Calculated properties

Task: estimate the MACE-MPA-0 (machine-learned potential) result for As1 Fe1 Re1 in P-62m (P = 10 GPa).
Answer: volume per atom 13.0 Å³/atom

Q: What does GGA-PBEsol give for zinc-blende InP in F-43m (-1% uniaxial strain along [110])?
A: The volume per atom is 25.3 Å³/atom.
Experiment gives unstrained InP (F-43m) a volume of 25.41 Å³/atom (diffraction).

Task: estimate the GGA-PBE result for Lu1 Ni2 Y2 in Pnnm.
Answer: maximum local spin moment 0.000 μ_B

Task: estimate the PBE+D3(BJ) result for Ti2P2As3Br3 in Cm (on the lattice of Ti2P2As3I3).
Answer: average distance from each atom to its closest neighbor 2.396 Å and average distance from the Br site to its first coordination shell 2.889 Å